| Crystal | Symmetry | Theory | Remark | Volume [Å³/atom] | observed |
|---|---|---|---|---|---|
| Ba8SiGeBr8 | P-1, triclinic | DFT-r2SCAN | - | 44 | - |
| Rb2Si2Se5 | C2/c, monoclinic | PET-OMAD-S (machine-learned potential) | - | 32 | - |
| Ga6N2P3As | Cm, monoclinic | PET-OMat-S+D3(BJ) (machine-learned potential) | - | 17 | - |
| Ni4SnSiO8 | F-43m, cubic | TM | - | 10 | - |
| Nb5Co5RuPt | Imm2, orthorhombic | DFT-r2SCAN | - | 15 | - |
| Hf3Ru3Ge2Si | P-62m | DFT-r2SCAN | - | 16 | - |
| AgGeSiP3 | P1, triclinic | DFT-HSE06 | - | 20 | - |
| ZrPtNi2Pd2 | Imm2, orthorhombic | DFT-HSE06 | - | 14 | - |
| PtAgCu2 | P4/mmm, tetragonal | DFT-PBEsol | - | 14 | - |
| BaIn3Bi | I4mm | PET-OMAD-S (machine-learned potential) | - | 32 | - |
| ZrMoSi | Pnma, orthorhombic | DFT-r2SCAN | - | 17 | - |
| Mg3AuZn2 | P4/mmm, tetragonal | DFT-PBEsol | - | 17 | - |
| Au8Ag3Ga2 | Cmmm, orthorhombic | PET-OMat-S (machine-learned potential) | - | 19 | - |
| Cd2ZrScBi2 | P-4m2, tetragonal | BEEF-vdW | - | 27 | - |
| Cs2HfBr2Cl3I | Fmm2, orthorhombic | DFT-PBEsol | - | 35 | - |
| Sn4SeS3C4N4F4 | Pm, monoclinic | optPBE-vdW | - | 21 | - |
| Al2AsBi | I-42d, tetragonal | DFT-PBEsol | - | 27 | - |
| Zr3SnSi | Cmmm, orthorhombic | N12 | - | 20 | - |
| SnF3 | Fm-3m, cubic | DFT-r2SCAN | - | 21 | - |
| YScInAl | F-43m, cubic | DFT-r2SCAN | - | 23 | - |
| TiSb | P213 | DFT-r2SCAN | - | 20 | TiSb (P63/mmc): volume = 22.91 Å³/atom (diffraction) |
| Ca2LaYGa4Si3Ge | Cm, monoclinic | DFT-r2SCAN | - | 22 | - |
| Ba2Y2Bi2S | I4/mmm, tetragonal | DFT-r2SCAN | - | 35 | - |
| Ni4SnGeS8 | F-43m, cubic | DFT-PBEsol | - | 17 | - |
| HfBi3 | Cmcm, orthorhombic | DFT-HSE06 | - | 28 | - |
| Nb5Co6Pt | Immm | SevenNet-0 (machine-learned potential) | doubtful: it relaxed to a cell whose proportions differ from the given one's by over 8% | 14 | - |
| Hf3Zr2Ti2N7 | C2/m, monoclinic | r²SCAN+SOC | - | 11 | - |
| SrLaF5 | C2/c, monoclinic | SevenNet-0 (machine-learned potential) | - | 16 | - |
| Mg2Pd3Pb | C2/m, monoclinic | DFT-HSE06 | - | 17 | - |
| Y3AlInN5 | Imm2, orthorhombic | DFT-PBEsol | - | 13 | - |
| MgLu2B6 | P6/mmm | PET-MAD-S 1.6 (machine-learned potential) | - | 11 | - |
| MgBeSn2As4 | I-4, tetragonal | DFT-PBEsol | - | 25 | - |